When Mo2PtS6 (No. 12) (under an applied pressure of 6 GPa) is calculated with r2SCAN+D3(BJ), the electronic density of states near the Fermi level (within about 0.2 eV) is 0.274 states/eV per atom.
When ordered Ba0.5Sr0.5RuO3 (No. 156) is calculated with MS-B86bl, the electronic density of states near the Fermi level (within about 0.2 eV) is 0.689 states/eV per atom.
We ran PET-OMat-S (machine-learned potential) on ZnV2O4 (No. 141) (under an applied pressure of 6 GPa) and found that its V/N is 10.9 Å3/atom. Experimentally, ZnV2O4 (Fd-3m) at ambient pressure has a volume of 10.62 Å³/atom (diffraction).
We ran WC on Pb4ZnSeTe4 (No. 139) and found that its calculated energy gap is 0.34 eV.